We ran PBEsol on reidite (ZrSiO4) (space group I41/a) and found that its volume is 9.8 Å³/atom. Experiment gives ZrSiO4 (I41/a) a volume of 10.09 Å³/atom (diffraction). When Ti₂CN (space group P3m1, no. 156) is calculated with PET-OMat-S (machine-learned potential), the volume is 9.9 Å³/atom. We ran SevenNet-0 (machine-learned potential) on Zr₅Ni₂Pd (space group P4̄m2, no. 115) and found that its volume is 18.4 Å³/atom. We ran HSE06 on MnP-type molybdenum monoarsenide (under biaxial strain of +1% in the (001) plane) and found that its volume is 16.1 Å³/atom. We ran r2SCAN+D3(BJ) on CrIrTe (space group Cmcm) (at 6 GPa) and found that its volume is 18.3 Å³/atom. We ran rVV10 on IAtCl₂ (space group P1̄, no. 2) (1 GPa) and found that its volume is 32.8 Å³/atom. When cupric oxide (space group P4₂/mmc, no. 131) is calculated with r2SCAN, the volume is 10.8 Å³/atom. As measured, CuO (C2/c) has a volume of 10.11 Å³/atom (diffraction). We ran PBEsol on SrAu₂ZnSn (space group C2, no. 5) and found that its volume is 22.7 Å³/atom. We ran LDA on CCl₃F₃Si (space group C2/m, no. 12) and found that its volume is 18.4 Å³/atom. In the lab, it shows a volume of 21.24 Å³/atom (diffraction). When CoNi₁₂Au₃ (space group P4/mmm, no. 123) is calculated with EAM (force field), the volume is 12.0 Å³/atom. We ran r2SCAN on β-BiFeO3 (space group Pnma) (at 6 GPa) (remark: not the ground state) and found that its volume is 11.7 Å³/atom. As measured, BiFeO3 (R3c) at ambient pressure has a volume of 12.47 Å³/atom (295 K, diffraction). We ran rev-vdW-DF2 on NbNO₂F₆ (space group C2/m, no. 12) (1.5 GPa) and found that its volume is 12.8 Å³/atom. We ran Stillinger-Weber (force field) on 4H-ZnS (space group P63mc) and found that its volume is 19.7 Å³/atom. In experiments on it, the volume is 19.81 Å³/atom (4-layer polytype, diffraction). We ran PET-OMat-S (machine-learned potential) on Sc2IrNi2Pt (space group P1) and found that its volume is 15.4 Å³/atom. When FeCo₇ (space group Fm3̄m, no. 225) (under biaxial strain of +1% in the (001) plane) is calculated with PBEsol, the volume is 10.6 Å³/atom. We ran PBEsol on Ta3Hf3GeSi2 (space group P-62m) and found that its volume is 17.5 Å³/atom. We ran rev-vdW-DF2 on Te2Se (space group R3m) (at 1.5 GPa) and found that its volume is 29.3 Å³/atom. When Ti₃NiTe₆ (space group R3̄, no. 148) is calculated with r2SCAN+rVV10, the volume is 23.7 Å³/atom. We ran PBEsol on Pb₄Sn₂S₃Se₃ (space group Cm, no. 8) (under biaxial strain of -0.5% in the (100) plane) and found that its volume is 26.3 Å³/atom. We ran PBEsol on niggliite (PtSn) (under biaxial strain of +2.25% in the (112̄0) plane) and found that its volume is 20.3 Å³/atom. In the lab, unstrained PtSn (P63/mmc) shows a volume of 19.91 Å³/atom (diffraction). When W3S2 (space group I4/mmm) is calculated with LDA, the volume is 16.0 Å³/atom. We ran PBEsol on Pd₃Co (space group P6₃/mmc, no. 194) (under biaxial strain of -0.75% in the (0001) plane) and found that its volume is 13.6 Å³/atom. When C2H5N7O4 (space group P21/c) (at 0.5 GPa) is calculated with HSE06+D3(BJ), the volume is 9.3 Å³/atom. As measured, C2H5N7O4 (P21/c) at ambient pressure has a volume of 9.37 Å³/atom (153 K, diffraction). We ran r2SCAN+rVV10 on H₂Ca₂O₃ (space group P3̄m1, no. 164) and found that its volume is 11.7 Å³/atom. We ran SG4 on Sn₆Si₃C (space group I4̄m2, no. 119) (1 GPa) and found that its volume is 25.1 Å³/atom. We ran PBEsol on La₂Cu₂PbSn (space group P6̄m2, no. 187) (under biaxial strain of -1.6% in the (0001) plane) and found that its volume is 24.1 Å³/atom. We ran r2SCAN on RuCo₄Al₅ (space group Cmmm, no. 65) (under biaxial strain of -2.4% in the (001) plane) and found that its volume is 11.4 Å³/atom. When Cu₃AuSn₆ (space group R3̄m, no. 166) (uniaxial strain ε = -3% along [0001]) is calculated with r2SCAN, the volume is 21.3 Å³/atom. When Mn5Ru (space group Amm2) is calculated with PET-OMat-S (machine-learned potential), the volume is 11.2 Å³/atom. We ran SevenNet-0 (machine-learned potential) on Co2Ni2AgAl5 (space group P2/m) and found that its volume is 12.8 Å³/atom. When CaMn₂O₅ (space group Pmmn, no. 59) is calculated with r2SCAN (remark: not the ground state), the volume is 10.4 Å³/atom. When CoCu₃C₆N₆ (space group P3̄1m, no. 162) is calculated with PBEsol (remark: doubtful: two programs disagree under PBEsol), the volume is 15.7 Å³/atom.